Calculated properties

[MACE-MPA-0 (machine-learned potential)] ordered RbKAgAs0.5P0.5 [#1], P1 ordering, 50% unlike pairs: formation energy = -0.35 eV/atom
[r2SCAN meta-GGA] HfO [#189], -3% [11-20] uniaxial strain: energy relative to the unstrained cell = 11.94 meV/atom, uniaxial stress, positive in tension = -10.26 GPa
[r2SCAN meta-GGA] ordered In0.75Ga0.25As [#139], at a pressure of 0.5 GPa: theoretical band gap = 0.00 eV; vs expt.: In0.75Ga0.25As (alloy, F-43m) at ambient pressure: band gap = 0.57 eV (12 K, band-to-band photoluminescence peak)
[PBEsol+DMFT] OsRhPtNi [#47], lattice fixed to that of FeRhPtNi: largest lasting moment of a d shell in the paramagnet = 0.133 μB, largest instantaneous moment of a d shell = 1.260 μB, mass enhancement of the quasiparticles = 1.165
[r2SCAN meta-GGA] W2CoNiSi2 [#166]: formation energy = 0.21 eV/atom
[r2SCAN meta-GGA] BaCdPt [#129]: shear modulus (Hill average) = 18.33 GPa, Young's modulus (Hill average) = 48.71 GPa, elastic constant C11 = 73.05 GPa, elastic constant C12 = 27.45 GPa, elastic constant C13 = 40.56 GPa, elastic constant C33 = 63.92 GPa
[HISS] Sn4CGe3 [#156], under +3.6% shear between [0001] and [1-100]: density of states within about 0.2 eV of the Fermi level = 0.077 states/eV per atom, energy relative to the unstrained cell = 3.685 meV/atom, shear stress = 1.327 GPa
[r2SCAN meta-GGA] YGa2 [#141]: bulk modulus = 84 GPa